Computed values

MgBeGe2Sb4 in I-4; DFT-PBEsol; bulk modulus: 50 GPa
Hg5SSe3Te in #160; DFT (r2SCAN); cell volume per atom: 30.0 A^3/atom
MgZnO2 in #123, -1% [110] uniaxial strain; DFT-PBEsol; strain-induced change in total energy: 0.712 meV per atom; uniaxial stress σ (positive in tension): -2.082 GPa
Pb4CGe3 in #115, (001) plane strained biaxially by -3%; vdW-DF3-opt2; cell volume per atom: 27.7 A^3/atom
rhombohedral perovskite CsGeI3; TPSS; calculated band gap: 1.03 eV; vs experiment: band gap 1.6 eV
MoPdNi2Ge2 in #99, -1.5% [001] uniaxial strain; SevenNet-l3i5 (machine-learned potential) (remark: without LO-TO splitting); highest phonon wavenumber at q = 0 (without LO–TO splitting): 283 cm⁻¹
VNbMo4 in #164; DFT (r2SCAN) (remark: doubtful); electronic density of states near the Fermi level (within about 0.2 eV): 0.487 states/eV per atom
Cu2CdSiO4 in #12; DFT (LDA); cell volume per atom: 11.3 A^3/atom
MgCu2SiS3Se in #8; DFT (LDA); calculated direct band gap: 1.373 eV
Hf2WNi in #123, same cell size and shape as Ti2WNi; hybrid DFT (HSE06) (remark: without LO-TO splitting); highest phonon wavenumber at q = 0 (without LO–TO splitting): 223 cm⁻¹
GeSi11 in #156; DFT-PBEsol; bulk modulus: 92 GPa
GeSiC2 in #187, -1% [11-20] uniaxial strain; M11; calculated band gap: 6.52 eV
Zn6Se2TeS3 in #1; Stillinger-Weber (force field); cell volume per atom: 22.4 A^3/atom
Ag2SiS3 in #36; DFT (LDA); calculated band gap: 1.06 eV
BiSbSTeSe in #8; r²SCAN+D3(BJ); cell volume per atom: 29.0 A^3/atom
Rb2TiF4Cl2 in #12; DFT-PBEsol (remark: without LO-TO splitting); highest phonon wavenumber at q = 0 (without LO–TO splitting): 590 cm⁻¹
Cs2AgRhCl6 in #164, (10-10) plane strained biaxially by +1%; DFT (r2SCAN) (remark: without LO-TO splitting); highest phonon wavenumber at q = 0 (without LO–TO splitting): 298 cm⁻¹
InAl2BN4 in #111, (001) plane strained biaxially by +2%; PBEsol+D3(BJ); strain-induced change in total energy: 7.733 meV per atom; mean in-plane stress (negative in compression): 5.883 GPa
CoPdNi2In in #156; SCAN; calculated band gap: 0.00 eV
B4AlSb3As2 in #44, +1.5% [001] uniaxial strain; hybrid DFT (HSE06); cell volume per atom: 18.1 A^3/atom
rock-salt ZrN in #225; DFT-PBEsol; cell volume per atom: 11.8 A^3/atom; vs experiment: volume 11.99 Å³/atom (diffraction)
YZrC2 in #123; DFT (LDA); electronic density of states near the Fermi level (within about 0.2 eV): 0.412 states/eV per atom; mean magnitude of the group velocity on the Fermi surface: 6.364 10⁵ m/s
paramontroseite VO2 in Pnma; DFT (r2SCAN); distance from O to its farthest first-shell neighbor: 2.085 Å
Ga3AsSb2 in #156, P = 8 GPa; hybrid DFT (HSE06); calculated band gap: 0.35 eV